First-principles data

Cu2PdO3 (C2/c) was studied in r²SCAN+U, where its magnetic moment per atom equals 0.00 μ_B/atom. Within DFT-r2SCAN, SiO2 (I-42d) is found to have a modulus of rigidity of 32 GPa and a Young's modulus E of 68 GPa. As measured, SiO2 (amorphous, fused quartz) has a Young's modulus of 73 GPa. As measured, SiO2 (amorphous, vitreous) has a shear modulus of 31 GPa (298 K). GeSe (Pmn21) was studied in DFT-HSE06, where its HSE06 band gap of the free-standing monolayer equals 2.43 eV. MnAuSi2 (Pmmn) was studied in DFT-r2SCAN, where its computed bandgap energy equals 0.00 eV. AlPO4 (Fmmm) was studied in DFT-r2SCAN, where its optical dielectric constant calculated with r2SCAN equals 2.00. Experimentally, AlPO4 (P3221) has an electronic permittivity of 2.32 (in the basal plane, optical value quoted from Weber's handbook). V2O5 (I-42d) was studied in G0W0 from r²SCAN, where its computed G0W0+SOC direct band gap equals 5.09 eV and its computed offset of the smallest direct gap above the band gap in G0W0 with SOC equals 0.14 eV. Mg2Bi (P-3m1) was studied in DFT-r2SCAN, where its magnetic moment per atom equals 0.00 μ_B/atom. Within DFT-r2SCAN, a (011) slab of Hf2Si (Fddd) is found to have a γ_surf of 2.31 J/m2. AuIn2GaO5 (C2/m) was studied in DFT-r2SCAN, where its computed bandgap energy equals 0.38 eV. Within DFT-r2SCAN, Eu3Hf3Sb4 (Pmma) (remark: the magnetic order is undecided) is found to have a largest atom-resolved magnetic moment of 6.93 μ_B, a magnetization of 0.00 T, an absolute value of the spin polarization at EF of 0.00 % and a lowest energy among non-FM spin configurations, referenced to FM of -2 meV per magnetic atom. Within DFT-r2SCAN, YTaN (Pmmn) is found to have a magnetic moment per atom of 0.00 μ_B/atom. CoMnSe3 (P-3) was studied in r²SCAN+rVV10, where its magnetic moment per atom equals 0.80 μ_B/atom.